At the r2SCAN level, Ga7AsSb6 in Cm (remark: doubtful) shows a DOS within ~0.4 eV of E_F of 0.024 states/eV per atom.
According to r2SCAN, a neutral vacancy on the N sublattice in HfTaCN in R3m (28-atom supercell) has a DOS within ~0.4 eV of E_F of 0.312 states/eV per atom.
At the revPBE level, ScTiB4 in Immm shows a DOS within ~0.4 eV of E_F of 0.230 states/eV per atom.
At the PBE level, a neutral vacancy on the N sublattice in HfN in P6_3/mmc ((0001)-oriented, in-plane biaxial strain of -3%, supercell size 36 atoms) shows a DOS within ~0.4 eV of E_F of 0.305 states/eV per atom.
At the LDA level, a neutral vacancy on the Ta sublattice (site 2 of 2) in ZrTa4C5 in C2/m (30-atom supercell) shows a DOS within ~0.4 eV of E_F of 0.288 states/eV per atom.
At the PBEsol level, a neutral vacancy on the Ti sublattice in TiSi in Cmmm (32-atom supercell) shows a DOS within ~0.4 eV of E_F of 0.646 states/eV per atom.
According to rev-vdW-DF2, a neutral vacancy on the S sublattice in PdSeS in Pca2_1 (24-atom supercell) (remark: doubtful) has a DOS within ~0.4 eV of E_F of 0.297 states/eV per atom.
According to GFN1-xTB (tight binding), a sheet of TiSe2 has a DOS within ~0.4 eV of E_F of 0.931 states/eV per atom.
At the r2SCAN level, IrPtO4 in P-3m1 (under -1.6% of biaxial strain in the (0001) plane) shows a DOS within ~0.4 eV of E_F of 0.358 states/eV per atom.
As measured, Li (Im-3m) has a plasma energy of 6.4 eV (by fitting optical data). At the revPBE level, Li in Fm-3m shows a DOS within ~0.4 eV of E_F of 0.491 states/eV per atom, an unscreened plasma energy averaged over polarisation directions of 6.645 eV and an orientation-averaged ρλ product of 9.507 10⁻¹⁶ Ω m².
According to r2SCAN, TiCu6Ni in Pmm2 has a DOS within ~0.4 eV of E_F of 0.645 states/eV per atom.
According to PBEsol, Sn on the Ge site (site 3 of 4) in Ge4Si3C in P3m1 (site fraction 1/16) has a DOS within ~0.4 eV of E_F of 0.138 states/eV per atom.
At the PBE level, Rh2CdGe3 in Fmm2 shows a DOS within ~0.4 eV of E_F of 0.467 states/eV per atom.
According to PBEsol, Mg on the Ti site (site 2 of 2) in Ti2IrPtSi4 in Pm (site fraction 1/8) has a DOS within ~0.4 eV of E_F of 0.449 states/eV per atom.
At the r2SCAN level, WVC in P3m1 shows a DOS within ~0.4 eV of E_F of 0.454 states/eV per atom.
At the PBE level, Be on the P site in a sheet of MnPTe3 (site fraction 1/6) shows a DOS within ~0.4 eV of E_F of 0.527 states/eV per atom, a DOS spin polarization near E_F of 34.14 %, a total spin magnetic moment of the cell of 22.9 μB and a maximum local spin moment of 3.674 μB.
According to PBE, Si substituting for As in NiAsSe in P213 (1 in 8) has a DOS within ~0.4 eV of E_F of 0.478 states/eV per atom.
At the PBEsol level, Zr2AlN in P63/mmc shows a DOS within ~0.4 eV of E_F of 0.375 states/eV per atom.
At the WC level, V6As5P in P-62m shows a DOS within ~0.4 eV of E_F of 0.715 states/eV per atom.
According to r2SCAN, Y on the Sc site in ScTe in P6_3/mmc (25% Y doping) has a DOS within ~0.4 eV of E_F of 0.581 states/eV per atom.
According to PBE, Ag on the Cu site in CuCr2Se4 in I4_1/amd (site fraction 1/4) has a DOS within ~0.4 eV of E_F of 0.344 states/eV per atom, a DOS spin polarization near E_F of 62.57 %, a total spin magnetic moment of the cell of 20.82 μB and a maximum local spin moment of 2.784 μB.
According to PBE, Mg on the Zn site in TiZnGa2 in P4/mmm (site fraction 1/8) has a DOS within ~0.4 eV of E_F of 0.346 states/eV per atom.
At the PBE level, Hg on the In site in InH2F in P4/mmm (site fraction 1/8) shows a DOS within ~0.4 eV of E_F of 0.062 states/eV per atom.
At the r2SCAN level, Mg on the Sb site in GeSb2Te4 in R-3m (site fraction 1/8) shows a DOS within ~0.4 eV of E_F of 0.359 states/eV per atom.
At the PBE+D3(BJ) level, In2NAs in R3m ((0001) biaxial strain ε_∥ = -2%, ordered-cell indexing) shows a DOS within ~0.4 eV of E_F of 0.211 states/eV per atom.
According to r2SCAN, Bi substituting for V in Ti2VCN2 in P-3m1 (1 in 4) has a DOS within ~0.4 eV of E_F of 0.368 states/eV per atom, a DOS spin polarization near E_F of 37.27 %, a total spin magnetic moment of the cell of 5.271 μB and a maximum local spin moment of 1.708 μB.
At the optB88-vdW level, a neutral vacancy on the C sublattice in Hf2NbCN2 in P3m1 (24-atom supercell) shows a DOS within ~0.4 eV of E_F of 0.324 states/eV per atom.
At the WC level, LiAl in I4_1/amd (-0.75% biaxial strain in the (001) plane) (remark: doubtful: the k-mesh, or the interpolation on it, may be too coarse) shows a DOS within ~0.4 eV of E_F of 0.166 states/eV per atom.
At the r2SCAN level, W2HfSnS8 in Pmm2 shows a DOS within ~0.4 eV of E_F of 0.370 states/eV per atom.
According to PBEsol, AgCu2Sn in Cmcm has a DOS within ~0.4 eV of E_F of 0.283 states/eV per atom.
According to PBEsol, a neutral vacancy on the N sublattice (next to 6 Ti) in ZrTi2N3 in P-3m1 (24-atom supercell) has a DOS within ~0.4 eV of E_F of 0.418 states/eV per atom.
At the LDA level, Zr3CN in R-3 shows a DOS within ~0.4 eV of E_F of 0.606 states/eV per atom.